Ti2TaNbCo4Al4 in Cm
functional: PBEsol
volume: 13.6 Å³ per atom

Pt4VSSe9 in P3m1, trigonal
functional: rev-vdW-DF2
volume: 20.5 Å³ per atom

cubic trisilver phosphate
functional: MACE-MPA-0 (machine-learned potential)
volume: 14.4 Å³ per atom
experimental value: volume = 13.68 Å³/atom (diffraction)

Rb4ZnCdGeSn in Cm, Cm order with 67% unlike pairs
functional: PBEsol
volume: 37.0 Å³ per atom

AlFe2S2 in I4/mmm, tetragonal
functional: PBEsol
volume: 15.2 Å³ per atom

Cu2BaP2 in P4/nmm, tetragonal
functional: PBEsol
volume: 17.5 Å³ per atom

SnNS3 in R-3, rhombohedral, uniaxial strain ε = -3.6% along [11-20]
functional: r2SCAN+rVV10
volume: 19.9 Å³ per atom

AuBaSeF in P4/nmm, tetragonal
functional: SevenNet-0 (machine-learned potential)
volume: 22.8 Å³ per atom

ScSe3 in Cmcm, orthorhombic, uniaxial strain ε = -1.2% along [010]
functional: rev-vdW-DF2
volume: 21.0 Å³ per atom

NbHf3O8 in Cmmm, orthorhombic, uniaxial strain ε = +1% along [001]
functional: MACE-MPA-0 (machine-learned potential)
volume: 10.8 Å³ per atom

Ti2CoO4 in Fd-3m, cubic
functional: BEEF-vdW
remark: doubtful
volume: 11.1 Å³ per atom

La2Ir3CuZn4 in P-4m2
functional: optPBE-vdW
volume: 19.1 Å³ per atom

InZnSr6 in Cmmm, orthorhombic
functional: SevenNet-l3i5 (machine-learned potential)
volume: 44.6 Å³ per atom

NiBa4 in Fdd2, orthorhombic, (001)-plane biaxial strain: -1%
functional: PBEsol
volume: 47.3 Å³ per atom

InSc3 in Pm-3m, cubic
functional: HSE06
volume: 23.4 Å³ per atom
experimental value: InSc3 (P63/mmc): volume = 23.13 Å³/atom (diffraction)

GeBr3 in R-3, rhombohedral
functional: MACE-MPA-0+D3(BJ) (machine-learned potential)
volume: 36.4 Å³ per atom

AgCuSc2O4 in P-6m2, hexagonal
functional: LDA
volume: 12.7 Å³ per atom

NiCo3Pt in R3m, rhombohedral, uniaxial strain ε = -0.75% along [010]
functional: PET-OMat-S (machine-learned potential)
volume: 12.1 Å³ per atom

MoV2Ge in Ama2, orthorhombic
functional: PBEsol
volume: 13.6 Å³ per atom

Mo5WN3 in P3m1, trigonal, (0001)-plane biaxial strain: +1%
functional: r2SCAN
volume: 12.1 Å³ per atom

SnSi7C2 in Imm2, orthorhombic
functional: HSE06
volume: 15.3 Å³ per atom

Cs2SeS2 in Cmc21, orthorhombic, uniaxial strain ε = -3% along [001]
functional: SOGGA11
remark: doubtful: it relaxed to a cell whose proportions differ from the given one's by over 8%
volume: 51.7 Å³ per atom

TaNi2YO6 in R3, rhombohedral
functional: r2SCAN
volume: 11.4 Å³ per atom

C8H7SbO2 in P21, monoclinic
functional: r2SCAN+D3(BJ)
volume: 11.7 Å³ per atom